Within r2SCAN+U, CsF$_6$Fe$_3$O$_6$Se$_2$ [P-3m1, No. 164] is found to have a nearest-neighbour Se–O distance of 1.71 Å, a nearest-neighbour Fe–F distance of 1.94 Å, a nearest-neighbour Fe–O distance of 1.96 Å and a nearest-neighbour Cs–O distance of 3.34 Å.

O$_4$Y$_2$ [C2/m, No. 12] was studied in DFT-r2SCAN, where its electronic dielectric constant equals 3.88, its ionic contribution to the dielectric constant equals 7.73, its refractive index equals 1.97, its optical anisotropy Δn equals 0.140, its reflectivity below the band gap equals 0.107 and its electronic part of the polarisability (α$_{el}$) equals 9.03 Å³ per formula unit.

O$_6$Ta$_2$Zn [Imm2, No. 44] (at a temperature of 300 K) was studied in DFT-r2SCAN, where its lattice thermal conductivity along the a axis within a single 100 nm grain equals 4.3 W m⁻¹ K⁻¹, its lattice thermal conductivity along the b axis within a single 100 nm grain equals 4.2 W m⁻¹ K⁻¹ and its intragrain lattice thermal conductivity along c for a grain size of 100 nm equals 2.6 W m⁻¹ K⁻¹.

Holes in the valence band of Ag$_2$F$_6$Hf [P-62m, No. 189] was studied in HSE06 + spin-orbit coupling (remark: The holes are so heavy that they may hop rather than move in bands, which the calculation assumes), where its Seebeck coefficient at 300 K and a carrier concentration of 1e+18 cm⁻³ equals 756 uV/K, its Seebeck coefficient at 300 K and a carrier concentration of 1e+19 cm⁻³ equals 557 uV/K, its Seebeck coefficient at 300 K and a carrier concentration of 1e+20 cm⁻³ equals 360 uV/K and its Seebeck coefficient at 300 K and a carrier concentration of 1e+21 cm⁻³ equals 174 uV/K.

Fe$_{10}$O$_{11}$ [P-1, No. 2] was studied in DFT-HSE06, where its electronic dielectric constant equals 6.03, its refractive index equals 2.46, its optical anisotropy Δn equals 0.373, its reflectivity below the band gap equals 0.177 and its electronic part of the polarisability (α$_{el}$) equals 32.4 Å³ per formula unit.

Within DFT-r2SCAN, GeSiTi$_2$ [P2$_1$/m, No. 11] (at a temperature of 600 K) is found to have a median mean free path of heat carriers of 17 nm, a median v$_g$ of heat-carrying phonons of 3.3 km s⁻¹ and a median lifetime of the phonons responsible for heat conduction of 5.0 ps.

Within DFT-r2SCAN, BaC$_2$Ni [Amm2, No. 38] (at a temperature of 300 K) is found to have a median mean free path of heat carriers of 54 nm, a median v$_g$ of heat-carrying phonons of 2.7 km s⁻¹ and a median lifetime of the phonons responsible for heat conduction of 19 ps.

Bi$_2$CaMg$_2$ [P-3m1, No. 164] (at a temperature of 300 K) was studied in r2SCAN+rVV10, where its phononic part of the thermal conductivity equals 5.1 W m⁻¹ K⁻¹, its phonon thermal conductivity of the isotopically pure crystal equals 5.1 W m⁻¹ K⁻¹, its phonon thermal conductivity for a grain size of 100 nm equals 3.0 W m⁻¹ K⁻¹, its lattice thermal diffusivity (D$_{lat}$) equals 3.8 mm²/s, its C$_V$ per unit volume equals 1.33 MJ/(m³ K) and its anharmonic phonon linewidth as a percentage of phonon frequency (weighted by heat capacity) equals 1.4. As measured, it has a thermal conductivity of 2.91 W/(m K) (polycrystal, 295 K, less the electrons' part, measured total less Wiedemann-Franz electronic part).

Within DFT-r2SCAN, AsO$_8$Sc$_2$V [I-4m2, No. 119] is found to have an electronic dielectric constant of 4.24, an ionic contribution to the dielectric constant of 10.6, a refractive index of 2.06, an optical anisotropy Δn of 0.183, a reflectivity below the band gap of 0.120 and an electronic part of the polarisability (α$_{el}$) of 17.3 Å³ per formula unit.

Within DFT-r2SCAN, Mn5B3 [I4/mcm] is found to have a saturation magnetization of 1.38 T and a spin polarization of the density of states at the Fermi level of 35 %.

ScAl3 [P63/mmc] was studied in DFT-r2SCAN, where its electron–phonon mass-enhancement parameter λ equals 0.19, its proportion of the total e-ph coupling strength λ carried by the three lowest-lying branches equals 12 %, its superconducting T$_c$ equals 0.00 K, its anisotropic T$_c$ equals 0.00 K, its electronic specific heat coefficient γ including electron-phonon enhancement equals 2.7 mJ/(K² mol of formula units) and its N_↑(E$_F$) + N_↓(E$_F$) equals 0.24 per eV per atom.

Within DFT-r2SCAN, Ag3(AsO4)2 [P21/c] is found to have an Ag rms displacement from equilibrium along a, ⟨u_a²⟩^(1/2), at 298 K of 0.093 Å, an Ag rms displacement from equilibrium along b, ⟨u_b²⟩^(1/2), at 298 K of 0.118 Å, an Ag c-axis RMS displacement at 298 K of 0.136 Å, an As rms displacement from equilibrium along a, ⟨u_a²⟩^(1/2), at 298 K of 0.085 Å, an As rms displacement from equilibrium along b, ⟨u_b²⟩^(1/2), at 298 K of 0.103 Å and an As c-axis RMS displacement at 298 K of 0.097 Å.

LaO$_3$Rh [Pnma, No. 62] was studied in DFT-HSE06, where its electronic dielectric constant equals 6.51, its refractive index equals 2.55, its optical anisotropy Δn equals 0.051, its reflectivity below the band gap equals 0.191 and its electronic part of the polarisability (α$_{el}$) equals 9.69 Å³ per formula unit.

Within DFT-r2SCAN, FO$_2$V [Cc, No. 9] is found to have a centroid of the V-projected phonon DOS of 371 cm⁻¹, a centroid of the O-projected phonon DOS of 450 cm⁻¹ and a centroid of the F-projected phonon DOS of 303 cm⁻¹.

MnNi$_2$O$_{24}$P$_6$Ti$_3$ [R3, No. 146] was studied in r2SCAN+U, where its specific heat at constant volume at 298 K equals 0.662 kJ/(kg K).

Within HSE06 + spin-orbit coupling, electrons in Bi2MgTe4 [R-3m] is found to have a Seebeck coefficient at 600 K and a carrier concentration of 1e+18 cm⁻³ of -154 uV/K, a Seebeck coefficient at 600 K and a carrier concentration of 1e+19 cm⁻³ of -173 uV/K and a Seebeck coefficient at 600 K and a carrier concentration of 1e+20 cm⁻³ of -89 uV/K.